Calculated properties

| Compound | Space group | System | observed | Functional | Remark | Result |
|---|---|---|---|---|---|---|
| Cr2Ga4O9 | P-3c1 | - | - | r2SCAN+U | - | ΔHf -2.22 eV atom⁻¹ |
| SrSn2O3 | Pcca | - | - | r2SCAN meta-GGA | - | mean atomic volume 23.7 Å3/atom |
| AsMg3Rh4 | I4/mmm | - | - | r2SCAN meta-GGA | - | shear modulus 80 GPa; Young's modulus 203 GPa |
| NbTa2W8 | C2/m | - | - | r2SCAN meta-GGA | - | bulk modulus K 284 GPa |
| Na4Ni5O10 | P-1 | (2-21) surface | - | r2SCAN+U | - | γ_surf 0.61 J m-2 |
| Ni2SiO4 | Fd-3m | (100) surface | - | r2SCAN+U | may be polar | γ_surf 2.41 J m-2 |
| ClIPt (20-3) | P-1 | - | - | r2SCAN+rVV10 | - | γ_surf 0.17 J m-2 |
| BaSi | Cmcm | no spin | BaSi (Cmcm): formation enthalpy = -100 kJ/mol, or -0.519 eV per atom (give or take 0.03, by Knudsen effusion) | r2SCAN meta-GGA | - | ΔHf -0.53 eV atom⁻¹ |